crystal & symmetry & system & theory & remark & mean atomic volume [A^3/atom] & experimental value \\
\hline
Bi$_{3}$La$_{3}$SeTe$_{2}$Y$_{3}$ & Cm, no. 8 & P = 2 GPa & hybrid DFT (HSE06) & - & 30.6 & - \\
CaSi$_{2}$Zn & R$\bar{3}$m, no. 166 & - & DFT-LDA & - & 18.4 & - \\
BiLu$_{2}$O$_{6}$P & R3m, no. 160 & - & DFT (PBEsol) & doubtful: two programs disagree under PBEsol & 16.4 & - \\
CaHf$_{2}$O$_{7}$Zr & C2, no. 5 & +2% (001) biaxial strain & DFT (r2SCAN) & - & 15.7 & - \\
MgN$_{2}$Ta & P4/mmm, no. 123 & - & PET-OMat-S (machine-learned potential) & - & 10.3 & - \\
half-Heusler LiMgP & F$\bar{4}$3m, no. 216 & - & DFT (r2SCAN) & - & 17.8 & - \\
ScPdZn & Cmcm & - & DFT (PBEsol) & - & 16.7 & - \\
N$_{2}$ScY$_{2}$ & Cm, no. 8 & - & DFT (PBEsol) & - & 16.6 & - \\
LiReO4 & I-4 & - & mBEEF & doubtful & 24.5 & LiReO4 (P-1): volume 14.47 Å³/atom (diffraction) \\
Li$_{4}$N$_{2}$Zn & R$\bar{3}$m, no. 166 & - & PBEsol+U & - & 10.0 & - \\
CdS$_{2}$Te$_{2}$Zn$_{3}$ & Pm, no. 6 & - & B1WC & - & 24.7 & - \\
AlMo$_{2}$Ru$_{3}$ & P4/mmm, no. 123 & - & MS2 & - & 14.0 & - \\
AlHfInNb & P4mm, no. 99 & - & hybrid DFT (HSE06) & - & 18.9 & - \\
LiNbO3-type zinc metastannate & R3c, no. 161 & [0001] axis strained uniaxially by +1.5% & rigid-ion Morse (force field) & - & 11.1 & - \\
VPt2Ga & Fm-3m & - & DFT (PBEsol) & - & 14.6 & - \\
Li3NbO4 & I4/mmm & at 6 GPa & DFT (r2SCAN) & - & 8.5 & Li3NbO4 (C2/m) at ambient pressure: volume 9.39 Å³/atom (20 K, diffraction) \\
W3Mo3Rh2 & P-4m2 & - & PET-OMat-S (machine-learned potential) & - & 15.5 & - \\
AsLa$_{4}$PSb$_{2}$ & P2/m, no. 10 & [001] axis strained uniaxially by +0.5% & hybrid DFT (HSE06) & - & 31.6 & - \\
Co$_{2}$Ge$_{2}$Ni & R3m, no. 160 & [11$\bar{2}$0] axis strained uniaxially by -0.8% & DFT (PBEsol) & - & 11.6 & - \\
Cu$_{2}$LiSe$_{4}$V & P$\bar{4}$2m, no. 111 & - & PET-OMAD-S (machine-learned potential) & - & 23.0 & - \\
AlLa$_{6}$SiZn$_{4}$ & I4/mmm, no. 139 & - & SevenNet-l3i5 (machine-learned potential) & - & 26.5 & - \\
GaOSc$_{3}$ & Pm$\bar{3}$m, no. 221 & - & DFT (PBEsol) & - & 15.9 & - \\
HgSTe$_{3}$Zn$_{3}$ & R3m, no. 160 & - & HISS & - & 27.6 & - \\
Au$_{4}$HfMgZn$_{2}$ & P4/mmm, no. 123 & - & DFT-LDA & - & 16.3 & - \\